- orthorhombic ZnHg$_2$Se$_3$ (space group #44): hybrid DFT (HSE06) computed bandgap 0.5 eV
- monoclinic Nb$_3$LaO$_9$ (space group #12): r2SCAN+rVV10 mass density 5.10 g/cc, decomposition energy (negative if stable) 38 meV/atom, cohesive energy 7.01 eV atom⁻¹
- monoclinic TaBiCaO$_5$ (space group #4), gap: HSE06, wavelength: 589, thickness: 500: r2SCAN with independent particles and HSE06's gap polarization-dependent absorption edge shift 0.13 eV, absorption coefficient at 589 nm 0.00 per μm, photovoltaic efficiency limit for an absorber thickness of 500 nm 0.0 %, IPA optical dielectric constant 4.60, Abbe no. 25.7
- orthorhombic CaLiAs (space group #62): phonons at Γ and the response to a field (r2SCAN) static permittivity entered in the AMSET transport calculation 16.5, effective polar phonon frequency in energy units 31 meV
- Dy6Ni2Pb (space group Immm): r2SCAN, for the best-conducting or the mean polarisation (remark: above a zero of ε1 at 0.25 eV that is too damped to count) lowest plasmon energy for the most conductive or the average polarisation 13.27 eV
- trigonal Rh$_3$Ba$_2$ (space group #164): DFT (PBEsol) atomic volume 31 A^3/atom
- monoclinic Ti$_3$Ca$_2$O$_8$ (space group #12): r2SCAN+U+rVV10 κ$_L$ along a at 300 K (BTE, r2SCAN+U) 4.95 W m-1 K-1, b-axis κ$_L$ at 300 K from the phonon BTE with r2SCAN+U 5.21 W m-1 K-1, lattice thermal conductivity along the c axis at 300 K (BTE, r2SCAN+U) 6.07 W m-1 K-1, four-phonon contribution to the total scattering rate of heat-carrying phonons at 300 K (BTE, r2SCAN+U) 8.4 %, r2SCAN+U BTE phonon MFP at 50% thermal conductivity accumulation at 300 K 32.8 nm, average κ$_L$ at 300 K without isotope scattering (r2SCAN+U, phonon BTE) 5.36 W m-1 K-1
- DyAsO4 (space group I41/amd), (310) surface: DFT (r2SCAN) surface energy σ 0.9 J/m²
- rhombohedral Bi$_3$YTe$_6$ (space group #160): derived from AMSET without the carriers' screening of phonons (r2SCAN's bands fitted to HSE06's, with spin-orbit coupling), and from the phonons' Boltzmann equation (r2SCAN+rVV10) n-type zT_max at 600 K with κ$_{lat}$ extrapolated from 300 K 0.467
- trigonal Co$_5$Ba$_5$O$_{14}$ (space group #164): DFT (r2SCAN) total magnetic moment per atom 0.5 μB per atom
- Sc2Cu2In (space group P4/mbm): DFT (r2SCAN) lowest plasma energy ħω_p over all polarisations 2.88 eV, intermediate-to-maximum principal plasma frequency ratio 0.49
- triclinic Ga$_2$BaSiS$_6$ (space group #1), temperature: 50: Boltzmann equation in the hybrid HSE06 average κ$_L$ at 50 K (HSE06, BTE) 4.99 W m-1 K-1, phonon thermal conductivity κ$_{ph}$ in the direction where it is lowest, from the Boltzmann equation with HSE06 at 50 K 4.50 W m-1 K-1, ratio of maximum to minimum directional lattice thermal conductivity at 50 K from the Boltzmann transport equation with HSE06 1.23, mean relative phonon linewidth at 50 K (BTE, HSE06) 0.50 %, wave-like tunneling fraction of κ$_L$ at 50 K from the Boltzmann transport equation with HSE06 0.00 %
- cubic V$_4$Co$_3$CaO$_{12}$ (space group #204): DFT (r2SCAN) (remark: the magnetic order is undecided) total magnetic moment per atom 0.3 μB per atom
- hexagonal dicobalt germanide, double counting: fixed, kelvin: 600, wavelength: 633: r2SCAN+DMFT at 600 K with a fixed double counting, paramagnetic, from the conductivity under 0.5 eV plasma energy ħω_p from σ$_1$(ω) below 0.5 eV in dynamical mean-field theory 4.15 eV
- sinoite (disilicon dinitride oxide): r2SCAN+rVV10 mass density 2.83 g/cc, decomposition energy (negative if stable) -17 meV/atom, cohesive energy 6.29 eV atom⁻¹ [expt.: density 2.81 g/cm³ (orthorhombic, theoretical (full) density)]
- tetragonal Sn$_2$AlZr$_5$(110) slab (space group #140): DFT (r2SCAN) surface energy σ 1.5 J/m²
- triclinic AgCu$_2$O$_{10}$S$_2$ (space group #2): r2SCAN+U atomic volume 12 A^3/atom
- monoclinic CdCu$_2$SiSe$_3$S(001) slab (space group #8): DFT (r2SCAN) surface energy σ 0.3 J/m²
- Lu3Al5O12 (space group Ia-3d): hybrid DFT (HSE06) computed lowest direct bandgap 6.66 eV [expt.: optical gap 7.28 eV (8 K, host exciton peak)]
- orthorhombic Ni$_2$La$_3$Si$_3$ (space group #63): r2SCAN, harmonic lowest optical phonon frequency ω$_{opt}$(Γ) in r2SCAN (< 0 if imaginary) 53 cm⁻¹, highest q = 0 phonon frequency from the analytic part of the r2SCAN dynamical matrix 318 cm⁻¹, lowest wavenumber of the cell-doubling phonons calculated with r2SCAN (negative if imaginary) 26 cm⁻¹, largest imaginary phonon frequency (r2SCAN, given as negative, 0 if none) 0 cm⁻¹, maximum phonon frequency (r2SCAN) 318 cm⁻¹, mean vibrational frequency from the r²SCAN functional 170 cm⁻¹
- CaFe2O4 (space group Pnma): DFT (r2SCAN) computed lowest direct bandgap 1.06 eV [expt.: band gap 1.9 eV (p-type)]
- Sn7GeO16 (space group Immm): Boltzmann equation in r2SCAN anisotropy factor κ$_{lat}$(max)/κ$_{lat}$(min) at T = 300 K from the BTE with the r2SCAN meta-GGA 1.19, lowest principal lattice thermal conductivity at 300 K from the phonon Boltzmann equation with r2SCAN force constants 24.39 W m-1 K-1, mean phonon Γ/ω at 300 K (r2SCAN BTE) 0.90 %, Tr(κ$_L$)/3 at 300 K from DFT (r2SCAN) and the Boltzmann transport equation 26.22 W m-1 K-1
- Nb6MoRu (space group R-3m), (11-23) surface: r2SCAN+rVV10 surface energy σ 3.1 J/m²
- takedaite (calcium orthoborate): Boltzmann equation in r2SCAN Wigner coherence term as a fraction of the total lattice thermal conductivity at 300 K (r2SCAN, Boltzmann transport) 38.00 %, anisotropy factor κ$_{lat}$(max)/κ$_{lat}$(min) at T = 300 K from the BTE with the r2SCAN meta-GGA 1.07, lowest principal lattice thermal conductivity at 300 K from the phonon Boltzmann equation with r2SCAN force constants 1.98 W m-1 K-1, mean phonon Γ/ω at 300 K (r2SCAN BTE) 4.00 %, orientationally averaged κ$_{lat}$ at 300 K from r2SCAN 2.07 W m-1 K-1